DFT results

Formula	Symmetry	System	Functional	Remark	V/N [Å3/atom]	observed
Ag2ZnGeS4	I-42m	-	rev-vdW-DF2	-	21.9	-
Li2TlAlSe4	I-4	-	PET-OMAD-S (machine-learned potential)	-	24.8	-
ZrMo2SiC4	P3m1	-	HSE06	-	12.7	-
CuNi4Al5	P4/mmm	-	HSE06	-	12.0	-
Ag4SiGeS6	Cm	-	r²SCAN	-	21.7	-
rock-salt NaF	Fm-3m	-	LDA	-	11.5	volume = 12.49 Å³/atom (341 K, diffraction)
SnS	P3m1	under biaxial strain of +1.5% in the (0001) plane	rev-vdW-DF2	doubtful: it relaxed to a cell whose proportions differ from the given one's by over 8%	27.7	unstrained SnS (Pnma): volume = 24.19 Å³/atom (diffraction)
Pb4ZnS5	R-3m	-	r²SCAN	-	24.3	-
LaYO3	C2/m	-	PET-OMat-S (machine-learned potential)	-	15.3	-
L1₂-ordered Pt3Ag	-	-	MACE-MPA-0 (machine-learned potential)	-	15.9	volume = 14.83 Å³/atom (diffraction)
RuCuAl2	Fm-3m	-	r²SCAN	-	13.1	-
SeF4	P2_1	-	HSE06+D3(BJ)	doubtful: this method may have relaxed the cell to another structure than the given one	17.0	-
LaBi2O4Br	P4/mmm	-1.6% uniaxial strain along [100]	WC	-	18.3	-
Ga2Te3	Imm2	-	PET-MAD-S 1.6 (machine-learned potential)	-	32.0	-
Hf3TaRh2	P4/mmm	-	PET-MAD-S 1.6 (machine-learned potential)	-	18.1	-
Ba5Ca3Cd2	P1	-	HSE06	-	48.3	-